Calculated properties

compound & space group & theory & result & experimental value \\
\hline
NaCuAl$_{2}$Te$_{4}$ & I$\bar{4}$, #82 & HSEsol & cell volume per atom 29.9 Å³/atom & - \\
NaFe4Au3O12 & Cc & DFT (r2SCAN) & crystallographic density D$_{x}$ 8.12 g/cm³; cohesive energy 4.24 eV atom⁻¹; electronic density of states at the Fermi level N(E$_{F}$) 0.142 per eV per atom & - \\
V3TeCl4 & Cm & DFT (r2SCAN) & largest atom-resolved magnetic moment 2.46 μB; μ_0M_s 0.00 T; min(E$_{non}$-FM) − E$_{FM}$ -43.5 meV per magnetic atom & - \\
tetragonal OsCs$_{2}$I$_{6}$ & I4/mmm & DFT (r2SCAN) & largest atom-resolved magnetic moment 1.35 μB; μ_0M_s 0.00 T & - \\
Ag$_{5}$PS$_{4}$Cl$_{2}$ & Amm2, #38 & DFT (r2SCAN) & ΔH$_{f}$ -0.40 eV atom⁻¹ & - \\
NaBaYF6 & P-62c & DFT (r2SCAN) & cell volume per atom 13.9 Å³/atom & - \\
USbTe & P4/nmm, #129 & DFT (PBE) & cell volume per atom 28.4 Å³/atom & volume = 28.15 Å³/atom (diffraction) \\
HgPt$_{2}$I$_{6}$ & Pc, #7 & r2SCAN+rVV10 & cell volume per atom 36.2 Å³/atom & - \\
titanium tribromide (TiBr$_{3}$) & P$\bar{1}$, #2 & r2SCAN+rVV10 & calculated E$_{g}$^dir 0.69 eV & - \\
Cr2OsSi & F-43m & DFT (r2SCAN) & cell volume per atom 12.8 Å³/atom & - \\
CsFeO$_{2}$ & Pna2$_{1}$, #33 & r2SCAN+U+rVV10 & largest atom-resolved magnetic moment 3.65 μB; μ_0M_s 0.00 T; min(E$_{non}$-FM) − E$_{FM}$ -356 meV per magnetic atom & CsFeO2 (Pbca): ordered moment = 3.9 μB (for Fe, neutron powder diffraction) \\
AgAuI2 & I-42d & r2SCAN+rVV10 & cell volume per atom 33.7 Å³/atom & - \\